Calculated properties

* rhombohedral Ni$_{2}$IrLa [R3m, #160]: PET-OMat-S (machine-learned potential) (remark: without LO-TO splitting) ω$_{max}$(Γ) 245 cm^-1
* hexagonal SnCu$_{3}$ [P6$_{3}$/mmc, #194], point defect $\mathrm{Mn_{Cu}}$, dopant: Mn, 5.56%: HSE06 hybrid DFT N(E) within ~0.4 eV of E$_{F}$ 0.233 states/eV per atom, spin polarization ratio near the Fermi energy 1.02 %, cell spin magnetic moment 4.213 μ_B, largest single-site spin moment (m$_{max}$) 4.312 μ_B
* trigonal AlGa$_{2}$As$_{3}$(10-10) surface [P31m, #157], 6.0 Å slab: GAM electron affinity 4.21 eV
* cubic GaFe$_{3}$ [Pm-3n, #223], point defect $\mathrm{Co_{Fe}}$, 1 in every 24 substituted: r2SCAN+rVV10 energy of substitution -0.17 eV
* trigonal CuPt$_{2}$SrSi$_{2}$ [P-3m1, #164], point defect $\mathrm{Ge_{Si}}$, 1 in every 8 substituted: HSE06 hybrid DFT N(E) within ~0.4 eV of E$_{F}$ 0.264 states/eV per atom
* β-HgS [F-43m, #216], point defect $\mathrm{Bi_{S}}$, 1 in every 16 substituted: DFT-LDA calculated energy separation between the highest filled and lowest empty states 0.000 eV
* BiCrS3 [P-1], Sn substituting for Bi, 1 in 6: PBEsol+DMFT maximum long-time d-shell magnetic moment in the paramagnetic phase 3.184 μ_B, max. d-shell μ$_{inst}$ 3.388 μ_B
* monoclinic Ga$_{8}$Ag$_{3}$Y$_{3}$ [C2/m, #12], point defect $\mathrm{Zr_{Y}}$ (17-fold site), 1 in every 6 substituted: HSE06 hybrid DFT (remark: doubtful: it includes the strain energy of another functional's geometry) energy of substitution 1.27 eV
* monoclinic Ni$_{2}$FePt$_{2}$Si$_{2}$ [C2/m, #12]: LDA+SOC N(E) within ~0.4 eV of E$_{F}$ 0.805 states/eV per atom, largest single-site spin moment (m$_{max}$) 1.975 μ_B, largest single-atom μ$_{orb}$ (magnitude) 0.040 μ_B
* tetragonal Bi$_{2}$Pd$_{4}$Ca [P4$_{2}$/mnm, #136], point defect $\mathrm{Hf_{Ca}}$, 1 in every 4 substituted: HISS N(E) within ~0.4 eV of E$_{F}$ 0.375 states/eV per atom
* Al2O3 [Pbcn], Te substituting for Al, 1 in 16: r2SCAN+D3(BJ) energy of substitution 10.80 eV
* PtPdZn4 [C2/m], (110) surface, 13.4 Å film: HSE06 hybrid DFT (remark: doubtful: it includes the strain energy of another functional's geometry) surface energy γ 1.25 J/m2
* 2H-TaS$_{2}$ [P6$_{3}$/mmc, #194], free-standing 2D crystal, 2 ML: r2SCAN+D3(BJ) vacuum work function 6.07 eV; vs observed: TaS2 (P63/mmc): work function = 5.6 eV
* orthorhombic ordered Ag$_{7}$Sn$_{0.5}$Ge$_{0.5}$ [Amm2, #38], neutral point defect $\mathrm{Sn_{Ag}}$ (site 4 of 7), 32-atom supercell, referenced to the pure elements: HSE06 hybrid DFT (remark: doubtful: it includes the strain energy of another functional's geometry) defect formation energy 0.09 eV
* Hf2TiGa2 [P4/mbm]: PET-OMat-S (machine-learned potential) V/N 18.6 Å^3/atom
* orthorhombic Au$_{2}$Pd$_{2}$Ca$_{7}$(010) surface [Imm2, #44], 15.2 Å slab: GAM vacuum work function 3.09 eV